DFT results

InGa5NPBi4 (Pmm2), on the lattice of InGa5NPSb4; SG4; calculated energy band gap 0.0 eV
CdSb-type zinc monoarsenide, -2.4% uniaxial strain along [010]; HSE06; calculated energy band gap 0.9 eV [measured: unstrained ZnAs (Pbca): band gap = 0.9 eV (diffuse reflectance)]
HfNb2Mo (P4/mmm), +3% shear strain between [001] and [100]; HSE06; calculated energy band gap 0.0 eV
SrClBr (R-3m); DD-RSH-CAM; calculated energy band gap 7.5 eV
K2CaHfS4 (P2/m); BEEF-vdW; calculated energy band gap 1.4 eV
CsMgCuSe2 (Cmme); HSE06; calculated energy band gap 3.4 eV
InGaAl2P4 (P3m1); HISS; calculated energy band gap 2.3 eV
vanadium aluminum carbide MAX phase, -1% biaxial strain in the (10-10) plane; HISS; calculated energy band gap 0.0 eV [measured: unstrained V2AlC (MAX phase, P63/mmc): band gap = 0 eV (a metal, no gap)]
CaPt3P (I4mm); PBEsol; calculated energy band gap 0.0 eV [measured: CaPt3P (antiperovskite-based tetragonal, P4/nmm): band gap = 0 eV (a metal, no gap)]
Y4Hg3Zn (P4/mmm), at 8 GPa; HISS; calculated energy band gap 0.0 eV
MgCd2ZnO4 (Pmm2); mBJ; calculated energy band gap 2.1 eV
AgCdAsO4 (I-4), on the lattice of AgZnAsO4; PBEsol; calculated energy band gap 0.4 eV